Calculated properties

PET-MAD-S 1.6+D3(BJ) (machine-learned potential) gives C2Cl4N3P (space group Cmcm) (at p = 2 GPa) a wavenumber of the lowest-lying optical phonon at the Brillouin zone centre (negative if imaginary) of 39.73 cm^-1.
HSE predicts that NiW3Mo2 (space group Amm2) (at p = 8 GPa) has a calculated E_gap of 0.0 eV.
HSE12 gives MoLiNa2O3F3 (space group R3) a calculated E_gap of 6.1 eV.
HSE gives M-fergusonite NbLuO4 ((001) biaxial strain, ε = +3%) an onset energy of strong light absorption (abs. coeff. 10/μm) of 5.948 eV, a reflectivity at 589 nm of 13.27 %, a real part of the complex refractive index at 589 nm of 2.146, an extinction coefficient at 589 nm of 0.000, a real part of the complex refractive index at 193 nm of 3.175 and an extinction coefficient at 193 nm of 0.745.
GGA-PBEsol predicts that NbGaF8 (space group Cmmm) has a heat of formation of -2.8 eV/atom.
SOGGA11-X predicts that Zn3PbS2Se2 (space group Cmm2) has a calculated smallest direct gap of 4.309 eV.
rVV10 gives C22H18O2 (space group P-1) a wavenumber of the lowest-lying optical phonon at the Brillouin zone centre (negative if imaginary) of 39.66 cm^-1.
DFT-LDA gives AlZnFe2 (space group I4/mmm) (in the ferromagnetic phase) a magnetization M of 0.9 μ_B/atom.
SevenNet-0 (machine-learned potential) predicts that CuLuO3 (space group Pm-3m) (lattice parameters set to LaCuO3 values) has an isotropic shear modulus μ (Hill approximation) of 65.12 GPa, a Young's modulus E in the Hill approximation of 167.9 GPa, a C11 of 235.0 GPa, a C12 of 81.35 GPa, a C44 of 58.31 GPa and a Poisson's ratio from the Hill-averaged bulk and shear moduli of 0.289.
HSE predicts that SbGaS2Se (space group Cm) has a calculated E_gap of 1.7 eV.
SCC-DFTB (tight binding) predicts that bcc Ag (uniaxial strain ε = +3.6% along [001]) has a calculated E_gap of 0.0 eV. As measured, unstrained Ag (Fm-3m) has a band gap of 0 eV (a metal, no gap).
mBEEF gives GdNiO2 (space group P4/mmm) a heat of formation of -2.3 eV/atom.